DFT results

- In5GaTe5Se, two-dimensional crystal: DFT (PBEsol) formation energy -0.28 eV per atom
- Cd3Hg3Se2STe3 in Cm, No. 8: DFT (PBEsol) formation energy -0.29 eV per atom
- TiMoNi4 in C2/m, No. 12: DFT (r2SCAN) (remark: doubtful: it includes the strain energy of another functional's geometry) formation energy -0.22 eV per atom
- In3PAsSb in Imm2: PBE+D3(BJ) (remark: doubtful: it includes the strain energy of another functional's geometry) formation energy -0.11 eV per atom
- VSnSe4 in C2/m, No. 12, two-dimensional crystal, 1 layer: DFT-LDA (remark: doubtful: it includes the strain energy of another functional's geometry) formation energy -0.37 eV per atom
- Hf2Ti7 in Amm2, No. 38: DFT (PBE) (remark: doubtful: it includes the strain energy of another functional's geometry) formation energy 0.07 eV per atom
- YAl3PN3 in Cm, No. 8: MACE-MPA-0 (machine-learned potential) formation energy -1.22 eV per atom
- Ca4MgPb3Ge4 in P-43m, No. 215: DFT (r2SCAN) formation energy -0.34 eV per atom
- TiCrS4 in P2/m: DFT (r2SCAN) (remark: doubtful: it includes the strain energy of another functional's geometry) formation energy -1.10 eV per atom
- ScZrCo2In in Cmmm: MACE-MPA-0 (machine-learned potential) formation energy -0.34 eV per atom
- InGa3O6 in R3, No. 146: MACE-MPA-0+D3(BJ) (machine-learned potential) formation energy -1.99 eV per atom
- BeGeAsP in I212121, No. 24: PET-MAD-S 1.6 (machine-learned potential) formation energy -0.28 eV per atom
- Pb2BiSb3O6S6 in P1: LAK (remark: doubtful: it includes the strain energy of another functional's geometry) formation energy -0.86 eV per atom
- halite (sodium chloride): LAK (remark: doubtful: it includes the strain energy of another functional's geometry) formation energy -2.18 eV per atom [experiment: formation enthalpy -411.15 kJ/mol (halite, 298 K)]
- HfZrGeSiO8 in I-4, No. 82: AM05 formation energy -2.85 eV per atom
- BiSbCl8 in Immm, No. 71: PBE+D3(BJ) formation energy -0.80 eV per atom
- Pt2GeSi in Pmma: vdW-DF-C09 (remark: doubtful: it includes the strain energy of another functional's geometry) formation energy -0.46 eV per atom
- CuAu-type NaBi: PET-OMAD-S (machine-learned potential) formation energy -0.32 eV per atom [experiment: formation enthalpy -63.5 kJ/mol (powder)]
- NiCuAl2 in P4/mmm, No. 123: DFT-LDA formation energy -0.49 eV per atom
- Co8Si2VGe in Pm, No. 6: DFT (PBEsol) formation energy -0.38 eV per atom
- In2AlAs3 in Pm, No. 6: PBE+D3 (remark: doubtful: it includes the strain energy of another functional's geometry) formation energy -0.31 eV per atom
- CsSrCl3 (cesium strontium chloride) in Cmcm, No. 63: PET-MAD-S 1.6 (machine-learned potential) formation energy -2.65 eV per atom
- Si5C3Ge2 in R3m, No. 160: DFT (PBEsol) formation energy 0.24 eV per atom
- TaWMoP3 in Cm: DFT (PBEsol) formation energy -0.75 eV per atom